Simulation summary

sodium gold cobalt oxide (Na2AuCoO4) (Pm, No. 6) (ε_biax = +1% in the (100) plane) was studied in CHGNet 0.3.0 (machine-learned potential), where its volume equals 15 Å³/atom.

Al3B4P5As2 (Imm2, No. 44) (ε_biax = +0.75% in the (010) plane) was studied in r2SCAN meta-GGA, where its volume equals 16 Å³/atom.

Ge8SiC7 (P3m1) (at 2 GPa) was studied in DFT-LDA, where its volume equals 13 Å³/atom.

Within DFT (PBEsol), zirconium scandium iron arsenide (Zr2Sc4FeAs2) (Amm2, No. 38) is found to have a volume of 19 Å³/atom.

ordered Sn0.125Ge0.875 (P-4m2, No. 115) was studied in GFN1-xTB (tight binding), where its volume equals 25 Å³/atom.

CrBO4 (I-4, No. 82) was studied in DFT (PBEsol), where its volume equals 13 Å³/atom.

Within SCAN, In4NP2As (P3m1, No. 156) is found to have a volume of 24 Å³/atom.

GdScSi (I4/mmm) (+3% biaxial strain in the (001) plane) was studied in DFT (PBEsol), where its volume equals 23 Å³/atom.

molybdenum copper telluride (MoCu3Te4) (P-43m, No. 215) was studied in mBEEF, where its volume equals 26 Å³/atom.

molybdenum chloride (MoCl3) (Pm-3m, No. 221) was studied in PET-OMAD-S (machine-learned potential), where its volume equals 26 Å³/atom. As measured, MoCl3 (C2/c) has a volume of 22.32 Å³/atom (diffraction).

Within DFT (PBEsol), the Zr-Ga-Al compound Zr3Ga3Al2 (Pmmm, No. 47) (ε_biax = -0.75% in the (100) plane) is found to have a volume of 18 Å³/atom.

yttrium bismuth oxide (Y2BiO2) (I4/mmm, No. 139) (at 2.5 GPa) was studied in DFT (PBEsol), where its volume equals 19 Å³/atom.

Within r2SCAN meta-GGA, zirconium tantalum silicide (Zr5TaSi4) (P4/m, No. 83) is found to have a volume of 18 Å³/atom.

ScHfTi2N4 (P2/m) was studied in DFT (PBEsol), where its volume equals 10 Å³/atom.

FeSbO4 (C2) was studied in DFT (PBEsol), where its volume equals 22 Å³/atom.

Within DFT-LDA, As2S3 (P21/m) is found to have a volume of 21 Å³/atom. As measured, As2S3 (P21/c) has a volume of 23.38 Å³/atom (diffraction).